Task: estimate the r2SCAN meta-GGA result for a neutral Rh-on-Zn antisite in LaRh2Zn3 (P6/mmm) (36-atom cell, from the pure elements).
Answer: E_f 0.32 eV

Q: What does r2SCAN+SOC give for In substituting for Ag in CaPt4Ag (F-43m) (1 in 8) (remark: doubtful)?
A: The DOS near EF (about ±0.4 eV) is 0.500 states/eV per atom.

Q: What does DFT-LDA give for Ag4CaY3 (#123)?
A: The DOS near EF (about ±0.4 eV) is 0.739 states/eV per atom.

Q: What does DFT (PBEsol) give for the (010) surface of Mg2Rh3Si (#65) (12.7 Å thick layer)?
A: The calculated energy gap is 0.00 eV.

Q: What does HSE06 hybrid DFT give for a neutral Te vacancy (site 2 of 3) in MgHg3Te4 (Pmn21) (32-atom cell)?
A: The calculated max. energy gap near EF is 1.280 eV and the calculated energy separation between the highest filled and lowest empty states is 1.280 eV.

Q: What does DFT (PBEsol) give for the (100) surface of AuNiSn2 (#59) (7.7 Å thick layer)?
A: The DOS near EF (about ±0.2 eV) is 0.538 states/eV per atom.

Task: estimate the PET-OMat-S (machine-learned potential) result for GeMn2NV (#140).
Answer: elastic stiffness constant C44 61.21 GPa, largest normal-mode wavenumber at the simulation cell's Brillouin-zone center 608.1 cm-1, Voigt-Reuss-Hill Poisson ratio ν_VRH 0.267, longitudinal wave velocity of the polycrystalline aggregate 5.625 km s⁻¹, polycrystalline shear wave velocity 3.171 km s⁻¹ and θD from elastic constants 467.5 K

Task: estimate the HSE06 hybrid DFT result for the (110) surface of Nb2Ru5Ti3 (#10) (8.4 Å thick layer) (remark: doubtful: it includes the strain energy of another functional's geometry).
Answer: γ_surf 2.82 J/m²

Q: What does r2SCAN meta-GGA give for the (100) surface of FeS2Tl (#12) (10.1 Å thick layer) (remark: not the ground state; doubtful)?
A: The work function φ is 4.05 eV.

Q: What does vdW-DF2 give for the (110) surface of Al2Ti3Zn (#123) (7.9 Å thick layer)?
A: The work function φ is 4.19 eV.

Task: estimate the DFT (PBEsol) result for the point defect Hf_Nb in Fe4NbRh (#216) (substituted fraction x = 1/4).
Answer: a-axis length 6.649 angstrom, average distance from the dopant site to its 16 nearest neighbors 2.805 angstrom and relative change in mean atomic volume 1.151 %

Task: estimate the HSE06+D3(BJ) result for the point defect Nb_Mo (site 1 of 2) in Mo2S8TiW (#156) (substituted fraction x = 1/6).
Answer: substitution energy E_sub -0.54 eV

Task: estimate the r2SCAN meta-GGA result for the (11-20) surface of CoPt3 (R-3m) (8.2 Å film).
Answer: average distance from each atom to its closest neighbor 2.560 angstrom, slab thickness d between the centres of the outermost atoms 6.692 angstrom and shortest interatomic contact 2.426 angstrom

Task: estimate the PET-MAD-S 1.6+D3(BJ) (machine-learned potential) result for geikielite (MgTiO3) (R-3).
Answer: K0 174 GPa
As measured, MgTiO3 (R-3) has a bulk modulus of 161 GPa (single crystal, high-pressure single-crystal X-ray diffraction).

Task: estimate the HISS+SOC result for the (11-20) surface of Ga2In3P2Sb3 (#160) (4.3 Å thick layer).
Answer: calculated minimum direct band gap 2.234 eV

Task: estimate the BEEF-vdW result for the (11-20) surface of Al4NP3 (#160) (3.7 Å thick layer) (remark: doubtful: it includes the strain energy of another functional's geometry).
Answer: γ_surf 0.52 J/m²

Q: What does TM give for the point defect Ag_Au (site 1 of 2) in AuIn2 (#157) (substituted fraction x = 1/9)?
A: The DOS near EF (about ±0.4 eV) is 0.414 states/eV per atom.

Q: What does optPBE-vdW give for AgCuPt2Sc4 (#166)?
A: The DOS near EF (about ±0.4 eV) is 0.727 states/eV per atom.

Task: estimate the DFT (PBEsol) result for the point defect La_i^0 in AuLa2Rh2 (#127) (30-atom supercell, referenced to the pure elements).
Answer: E_f 1.82 eV

Task: estimate the r2SCAN+D3(BJ) result for the (001) surface of N3YZr2 (#139) (7.0 Å thick layer).
Answer: DOS near EF (about ±0.2 eV) 0.224 states/eV per atom

Q: What does SOGGA give for the point defect Br_S (site 1 of 3) in BeLa3LuS7 (#173) (substituted fraction x = 1/14)?
A: The substitution energy E_sub is 0.28 eV.

Task: estimate the HSE06 hybrid DFT result for CuInSeS (Cc).
Answer: enthalpy of formation -0.62 eV atom⁻¹

Q: What does r2SCAN meta-GGA give for the point defect Pd_Sn in NiAs-type CuSn (#194) (25% Pd-doped)?
A: The DOS near EF (about ±0.4 eV) is 0.425 states/eV per atom.

Task: estimate the HSE06 hybrid DFT result for the (10-10) surface of Ni6Cu3Sn2Sb (P-3m1) (3.6 Å film).
Answer: calculated energy gap 0.00 eV